Calculated properties

* AcCuF₆ (space group C2/m), under 10 GPa: LDA magnetization M 0.00 μB per atom
* CrH₆Na₃ (space group R3̄): PBEsol magnetization M 0.30 μB per atom
* cubic BaFeO₃ (space group Pm3̄m), -1.2% biaxial strain parallel to (111): LAK magnetization M 0.80 μB per atom; vs measured: unstrained BaFeO3 (cubic perovskite, Pm-3m): saturation moment per atom 0.7 μB (powder, in a saturating field, magnetisation)
* CoCu2SiSe4 (space group I-42m): r2SCAN+rVV10 (remark: not the ground state) magnetization M 0.37 μB per atom
* Al₂Co₂Ti (space group I4/mmm), under 6 GPa: PBEsol+SOC magnetization M 0.50 μB per atom
* PdNi2 (space group Fmmm): LDA magnetization M 0.53 μB per atom
* Ba₂FeTaO₆ (barium iron tantalate) (space group Fm3̄m): HSE06 (remark: not the ground state) magnetization M 0.50 μB per atom
* rock-salt chromium monocarbide, -0.8% biaxial strain parallel to (110): optB88-vdW magnetization M 0.68 μB per atom